Computed values

With PBE, we obtain for the Si_Ga defect in orthorhombic GaAu (Pnma) (12.5% Si) (remark: doubtful: the k-mesh, or the interpolation on it, may be too coarse) a density of states within about 0.4 eV of the Fermi level of 0.288 states/eV per atom.
Calculations on the neutral Al_Ti defect in tetragonal Al3Co3TaTi (P-4m2) (32-atom cell, from the pure elements) with MACE-MPA-0 (machine-learned potential) yield a formation energy of 0.15 eV.
With LDA, we obtain for the Li_Cu defect (next to 6 Al and 4 Co) in orthorhombic Al2CuCo (Cmmm) (1 in 9) a substitution energy of 0.84 eV.
Calculations on the (100) face of orthorhombic magnesium silicon nitride (10.6 Å film) with PW91 yield a calculated smallest direct gap of 2.225 eV. When MgSiN2 (Pna21) is measured, the smallest direct gap is 6.35 eV (film, optical transmittance).
Calculations on a (110) film of Mn2PdNi (about 8 Å thick (on the ordered crystal's own axes), with Co for the outermost Mn) with PBEsol yield a work function of 4.84 eV.
Calculations on ZrGeO4 (I41/a) with HSE06@PBE yield a calculated band gap of 5.98 eV.
With PBE, we obtain for a neutral Ge vacancy (site 2 of 4) in SiGe (P1) (32-atom cell, Ge-rich) a formation energy of 2.57 eV.
Calculations on the (001) face of scheelite-type calcium molybdate (I4_1/a) (8.7 Å film) with PET-OMat-S (machine-learned potential) yield a surface energy of 0.38 J/m2.
Calculations on monoclinic SnPb4S4Te (Cm) with PBEsol yield a lattice constant a of 7.321 Å, a lattice constant b of 4.227 Å and a lattice constant c of 17.40 Å.
With r2SCAN, we obtain for Nb substituting for Ta in Hf3TaSe7Te (P3m1) (1 in 4) a density of states within about 0.4 eV of the Fermi level of 0.263 states/eV per atom.
Calculations on AgReO4 (I41/a) with BLYP (remark: doubtful: it includes the strain energy of another functional's geometry) yield a formation energy of -1.37 eV/atom. In the lab, AgReO4 (I41/a) shows a formation enthalpy of -176 kcal/mol (298 K).
Calculations on the (010) surface of Al5PAs3Sb (Imm2) (6.1 Å film) with r2SCAN (remark: doubtful: the cell's symmetry or starting geometry may have kept it from a lower structure) yield an ionization potential of 5.14 eV.
With MACE-MPA-0 (machine-learned potential), we obtain for the Br_Te defect in trigonal MoSeTe (P-3m1) (under +1.2% of biaxial strain in the (0001) plane (on the ordered crystal's own axes), 1 in 8) (remark: doubtful: it includes the strain energy of another functional's geometry) a substitution energy of 0.12 eV.
Calculations on HfZrNb2O8 (I-42m) with PBE (remark: doubtful) yield a density of states within about 0.4 eV of the Fermi level of 0.513 states/eV per atom.
With MACE-MPA-0 (machine-learned potential), we obtain for orthorhombic NbTiGe2 (Cmmm) a lowest optical phonon at the zone centre (negative if imaginary) of -50.24 cm⁻¹.
Calculations on trigonal Nb2Ta2Sr5O15 (P-3m1) with PBE yield an electron effective mass of 0.73 m_e.
Calculations on Sn4S4Te3Se (P3m1) with PET-MAD-S 1.6+D3(BJ) (machine-learned potential) yield a formation energy of -0.35 eV/atom.
Calculations on the Sc_Al defect in cubic aluminum nitride (F-43m) (1 in 27) with PET-OMat-S (machine-learned potential) yield a substitution energy of 0.37 eV.
Calculations on the neutral Cd_Te defect (next to 3 Cd and 1 Zn) in rhombohedral ZnCdTe2 (R3m) (28-atom cell) with PBE yield a mean outward shift of the defect site's first shell of neighbours of -0.020 Å and a largest shift of a host atom of 0.292 Å.
Calculations on the (0001) surface of corundum-type Ti2O3 (R-3c) (4.7 Å film) with LDA yield a density of states within about 0.2 eV of the Fermi level of 0.652 states/eV per atom.
Calculations on a sheet of ScGe2SbSe5 (P3m1) (1 layer) with rev-vdW-DF2 yield a mean distance to the nearest neighbour of 2.753 Å, a height between the outermost atoms of 13.11 Å and a lattice constant a of 3.958 Å.
Calculations on the (100) surface of Co3B (Pnma) (7.6 Å film) with LDA yield a density of states within about 0.2 eV of the Fermi level of 1.071 states/eV per atom, a spin polarisation near the Fermi level of -58.81 % and a largest spin moment on one atom of 1.561 μB.
With LDA, we obtain for TiHfCN (R3m) a density of states within about 0.4 eV of the Fermi level of 0.291 states/eV per atom.
With LDA, we obtain for the (010) surface of SnGeSi4 (Imm2) (6.0 Å film, hydrogen-capped) an electron affinity of 3.43 eV.
With WC, we obtain for ScGaIn2O6 (R3) a hole mass (harmonic mean over directions) of 1.988 m_e.
With PBE, we obtain for Cl substituting for O (site 1 of 2) in KO (P-62m) (1 in 18) a substitution energy of -0.75 eV.
With rSCAN, we obtain for Al2PAs (Pmn21) (remark: doubtful) an electron effective mass of 0.32 m_e.
With PBEsol, we obtain for the neutral Zn_Mg defect in cubic Zn3MgO4 (Pm-3m) (32-atom cell) a mean outward shift of the defect site's first shell of neighbours of 0.018 Å and a largest shift of a host atom of 0.018 Å.
Calculations on nickel with PBEsol yield a density of states within about 0.4 eV of the Fermi level of 1.532 states/eV per atom, a spin polarisation near the Fermi level of -63.84 %, a shear modulus (Hill average) of 111.9 GPa, a Young's modulus (Hill average) of 289.4 GPa, an elastic constant C11 of 326.5 GPa and an elastic constant C12 of 186.7 GPa. When it is measured, the shear modulus is 80 GPa, the Young's modulus is 199.5 GPa (soft), the C11 is 261.2 GPa (0 K) and the C12 is 151 GPa.
Calculations on the (110) face of orthorhombic Ni3Pd (Pmmm) (6.2 Å film) with WC (remark: doubtful: it includes the strain energy of another functional's geometry) yield a surface energy of 2.26 J/m2.
With PBE, we obtain for the neutral V_Cd defect (site 2 of 2) in rhombohedral Zn2CdS3 (R3) (24-atom cell) (remark: doubtful: the moment doesn't fit the electron count, so bands are partly filled on this k-mesh) a net spin moment of the cell of 1.484 μB and a largest spin moment on one atom of 0.188 μB.
Calculations on the (111) face of fcc cobalt (14.0 Å film) with PBEsol yield a mean distance to the nearest neighbour of 2.430 Å, a distance between the film's outermost nuclei of 11.98 Å and a shortest distance between two atoms of 2.412 Å.